DFT results

1. PdSnSb2 in Cmmm: DFT-LDA density of states within about 0.2 eV of the Fermi energy 0.548 states/eV per atom, Fermi velocity averaged over the Fermi surface 7.822 10⁵ m/s
2. La3GaC in Pm-3m: optPBE-vdW density of states within about 0.2 eV of the Fermi energy 0.777 states/eV per atom, arithmetic mean of the Voigt and Reuss shear moduli 34.78 GPa, VRH Young's modulus 86.54 GPa, second-order elastic constant C11 111.3 GPa, second-order elastic constant C12 28.88 GPa, second-order elastic constant C44 31.06 GPa
3. Ti3W5 in Im-3m: r2SCAN meta-GGA density of states within about 0.2 eV of the Fermi energy 1.260 states/eV per atom, arithmetic mean of the Voigt and Reuss shear moduli 60.84 GPa, VRH Young's modulus 167.7 GPa, second-order elastic constant C11 308.4 GPa, second-order elastic constant C12 190.0 GPa, second-order elastic constant C44 61.95 GPa
4. Cr2InB2 in Cmmm, +3% uniaxial strain along [010]: v2-sregTM density of states within about 0.2 eV of the Fermi energy 0.729 states/eV per atom
5. beta-WP2, +2% biaxial strain in (001), no Poisson relaxation: r2SCAN meta-GGA density of states within about 0.2 eV of the Fermi energy 0.183 states/eV per atom, E_strain 17.32 meV per atom, half-trace of the in-plane stress tensor (compression negative) 8.932 GPa
6. HfPtS3Te in P3m1: HSE06 hybrid DFT density of states within about 0.2 eV of the Fermi energy 0.130 states/eV per atom
7. fct CoPt, +2.4% [110] uniaxial strain, lateral dimensions fixed: r2SCAN meta-GGA density of states within about 0.2 eV of the Fermi energy 0.807 states/eV per atom, Fermi velocity averaged over the Fermi surface 4.370 10⁵ m/s, spin polarisation in the vicinity of the Fermi level -64.50 %, largest on-site spin moment 2.202 μ_B, E_strain 7.119 meV per atom, uniaxial stress σ (positive in tension) 5.961 GPa; vs experimental value: CoPt (P4/mmm): ordered moment 1.7 μB (for Co, on a powder)
8. Zr2W3N5 in P-6m2, on the lattice of Ti2W3N5: DFT-LDA density of states within about 0.2 eV of the Fermi energy 0.287 states/eV per atom